Simulation summary

WC-type RuB, +3.6% biaxial strain in the (11-20) plane
functional: r2SCAN meta-GGA
frequency of the lowest Γ-point optical mode (negative values denote imaginary frequencies): 453.5 cm-1

zinc-blende BeS, at 4.5 GPa
functional: DFT-LDA
one-third of the trace of the high-frequency dielectric tensor: 5.492
zero-frequency electronic refractive index (directional average): 2.343
birefringence (ne − no): 0.000

BaCaZr2O6 (No. 44)
functional: rSCAN
remark: doubtful: it includes the strain energy of another functional's geometry
ΔHf: -3.6 eV/atom

BaAg2SiS3Se (No. 1)
functional: DFT (PBEsol)
bulk elastic modulus: 46 GPa

Nb2ZnC (No. 194), +2% biaxial strain in the (10-10) plane, other dimensions held
functional: DFT (PBEsol)
frequency of the lowest Γ-point optical mode (negative values denote imaginary frequencies): 63.85 cm-1

BaSiSe3 (No. 12)
functional: WC
V/N: 28 Å³/atom

K2SbBr5 (No. 5)
functional: r2SCAN meta-GGA
harmonic average of the effective mass of holes over crystal directions: 1.308 m_e

ordered Sn0.125Si0.875C (No. 115)
functional: optB88-vdW
remark: doubtful: it includes the strain energy of another functional's geometry
ΔHf: -0.1 eV/atom

Sr4GeTe5 (I4/mmm)
functional: r2SCAN meta-GGA
conduction-band effective mass: 0.19 m_e

Sn2HfGeN4 (No. 8), +3% uniaxial strain along [010]
functional: r2SCAN meta-GGA
computed min. direct gap: 1.934 eV

BeZn3Te4 (No. 115), +1.2% biaxial strain in the (100) plane
functional: SevenNet-l3i5 (machine-learned potential)
V/N: 28 Å³/atom

Co2CrS4 (No. 111)
functional: rVV10+SOC
magnetic moment per atom: 0.3 μB/atom

MoHfTaC3 (No. 44)
functional: r2SCAN meta-GGA
mass density: 12.09 g cm⁻³
⟨dNN⟩: 2.224 Å
a-axis lattice constant: 3.165 Å
length of lattice vector b: 4.488 Å
c lattice constant: 9.499 Å
⟨d⟩ from the Mo site to its 6 NNs: 2.243 Å

HfNI (No. 129)
functional: HSE06+D3(BJ)
computed VBM–CBM gap: 2.8 eV

MgC2 (C2/m)
functional: HSE06 hybrid DFT
computed min. direct gap: 4.656 eV

ordered Ge0.25Si0.75 (No. 63), -2.25% biaxial strain in the (001) plane, other dimensions held
functional: evGW@r²SCAN
computed min. direct gap: 0.914 eV

ScZrRuAu (P4mm)
functional: vdW-DF3-opt2
V/N: 18 Å³/atom

NaInSe2 (No. 164)
functional: SOGGA11
V/N: 25 Å³/atom
experiment: NaInSe2 (R-3m): volume = 23.79 Å³/atom (diffraction)

RbYSTe (R3m)
functional: vdW-DF-cx
conduction-band effective mass: 0.52 m_e

TiCu3 (No. 225), on the lattice of VCu3
functional: HSE06 hybrid DFT
frequency of the lowest Γ-point optical mode (negative values denote imaginary frequencies): 170.5 cm-1

chalcopyrite ZnSnP2 (I-42d), +1.6% uniaxial strain along [001]
functional: DFT-LDA
computed VBM–CBM gap: 0.6 eV
experiment: ZnSnP2 (chalcopyrite, I-42d): band gap = 1.45 eV (300 K, direct, undoped)

AuO (P42/mmc)
functional: HSE06 hybrid DFT
mean density of states in a window of roughly ±0.2 eV centred on EF: 0.252 states/eV per atom
⟨vF⟩: 5.662 10⁵ m/s

Ba2HfTiRh2Sb4 (No. 21)
functional: HISS+SOC
mean density of states in a window of roughly ±0.2 eV centred on EF: 0.342 states/eV per atom

Ge5SSe3Te (R3m), +1% biaxial strain in the (0001) plane
functional: HSE06 hybrid DFT
computed min. direct gap: 0.854 eV
ΔE vs. the undeformed cell: 1.426 meV atom⁻¹
mean in-plane normal stress in the tension-positive convention: 0.971 GPa

BaMgBO3F (No. 174)
functional: r²SCAN0
computed min. direct gap: 7.899 eV

BaSrSb2O4Cl2 (No. 38)
functional: HSE06 hybrid DFT
remark: without LO-TO splitting
highest optical phonon frequency at Γ: 617 cm-1

La2NiZn (No. 38)
functional: PBEsol+DMFT
maximum long-time d-shell magnetic moment in the paramagnetic phase: 0.044 Bohr magnetons
maximum equal-time d-shell moment: 1.009 Bohr magnetons
effective mass enhancement: 1.058

ordered Ba0.5Sr0.5Te (No. 160)
functional: HSE06 hybrid DFT
conduction-band effective mass: 0.48 m_e

Ga7P4As2Sb (R3m)
functional: r2SCAN meta-GGA
remark: doubtful: the gap is so narrow that the bands may be inverted
harmonic average of the effective mass of holes over crystal directions: 0.197 m_e

Zr2As (No. 139), +1% uniaxial strain along [001]
functional: PET-OMAD-S (machine-learned potential)
V/N: 19 Å³/atom

Hf2TiN3 (No. 139)
functional: SevenNet-l3i5 (machine-learned potential)
V/N: 11 Å³/atom

trigonal GeSb4Te7
functional: HSE06 hybrid DFT
computed VBM–CBM gap: 0.6 eV
experiment: GeSb4Te7 (amorphous): optical gap = 0.5 eV (film, optical transmission)